Calculated properties

Crystal & Symmetry & System & measured & Method & Remark & Energy of formation [eV per atom] \\
\hline
Si$_{5}$Sn$_{3}$ & I-42m, No. 121 & - & - & DFT-PBEsol & - & 0.28 \\
Fe$_{3}$Sn & Fm-3m, No. 225 & - & - & DFT-PBEsol & - & 0.06 \\
Hg$_{2}$PbSn & Cmmm, No. 65 & - & - & PW91 & doubtful: it includes the strain energy of another functional's geometry & 0.06 \\
thortveitite (scandium disilicate) & C2/m, No. 12 & - & - & DFT-PBEsol & doubtful: it includes the strain energy of another functional's geometry & -3.20 \\
BiSbSeTe$_{2}$ & R3m, No. 160 & sheet, layer number N = 1 & - & optB88-vdW & doubtful: it includes the strain energy of another functional's geometry & -0.14 \\
Bi$_{2}$CaO$_{6}$ & Pmn2$_{1}$, No. 31 & - & - & MACE-MPA-0 (machine-learned potential) & - & -1.42 \\
Na5Cl3Br2 & C2/m & - & - & DFT-PBEsol & - & -1.77 \\
A15 Nb$_{3}$Pb & - & - & formation enthalpy -41.6 kJ/mol (high-temperature direct synthesis calorimetry) & MACE-MPA-0 (machine-learned potential) & - & 0.08 \\
ZrCd2 & I4/mmm & - & - & PET-OMat-S (machine-learned potential) & - & -0.11 \\
Si3Ge2Sn & P3m1 & - & - & DFT-PBEsol & - & 0.09 \\
HfS$_{4}$Zr & P2/m, No. 10 & - & - & PET-OMat-S+D3(BJ) (machine-learned potential) & - & -1.69 \\
AuCuSn$_{2}$ & P-3m1, No. 164 & - & - & PET-OMat-S (machine-learned potential) & - & -0.13 \\
FeB-type PtY & Pnma, No. 62 & - & formation enthalpy -208 kJ/mol (powder, direct synthesis calorimetry at 1473 K) & DFT-r2SCAN & doubtful: it includes the strain energy of another functional's geometry & -1.37 \\
magnesium cobalt sulfide & Fd-3m, No. 227 & - & - & PET-OMat-S (machine-learned potential) & - & -0.64 \\
Cl$_{2}$HfN$_{2}$Zr & C2/m, No. 12 & sheet, layer number N = 1 & - & PBE+D3(BJ) & - & -1.92 \\
beta-gallium selenide & - & sheet, layer number N = 1 & - & SCAN & doubtful: it includes the strain energy of another functional's geometry & -0.62 \\
antimony sulfide & - & sheet & - & MACE-MPA-0 (machine-learned potential) & - & -0.24 \\
Hf$_{3}$O$_{8}$Zr & P1, No. 1 & - & - & rev-vdW-DF2 & doubtful: it includes the strain energy of another functional's geometry & -3.76 \\
BiSbI2Br4 & - & sheet & - & DFT-PBE & - & -0.73 \\
IrPt3 & Pm-3m & - & - & PET-OMAD-S (machine-learned potential) & - & 0.06 \\
Pb4SnSeS4 & Imm2 & - & - & DFT-PBE & - & -0.52 \\
V2NbC3 & P-3m1 & - & - & MACE-MPA-0 (machine-learned potential) & - & -0.44 \\
Al$_{2}$Ga$_{3}$In$_{3}$Sb$_{8}$ & Cm, No. 8 & - & - & DFT (LDA) & - & -0.10 \\
O$_{6}$PbSnSr$_{2}$ & C2/m, No. 12 & - & - & PBE+D3(BJ) & - & -2.02 \\
ZrTiBr2 & P3m1 & sheet, 1 layer & - & PBE+D3(BJ) & - & -0.93 \\
3R-TaS2 & R3m & sheet, 1 layer & - & PET-MAD-S 1.6 (machine-learned potential) & doubtful: it includes the strain energy of another functional's geometry & -1.20 \\
HfTe2 & P-3m1 & - & - & PET-OMAD-S (machine-learned potential) & doubtful: it includes the strain energy of another functional's geometry & -0.83 \\
Ge$_{2}$InO$_{7}$Sc & C2, No. 5 & - & - & MACE-MPA-0 (machine-learned potential) & - & -2.24 \\
BGaP$_{2}$ & R3m, No. 160 & - & - & DFT (LDA) & - & -0.17 \\
In4Ga2Se5S & Cm & - & - & PBE+D3(BJ) & - & -0.52 \\
Ga3PAs2 & Cm & - & - & PET-OMAD-S (machine-learned potential) & - & -0.33 \\
InSb$_{3}$Se$_{2}$Te$_{4}$ & Pm, No. 6 & sheet, layer number N = 1 & - & PET-OMat-S+D3(BJ) (machine-learned potential) & - & -0.14 \\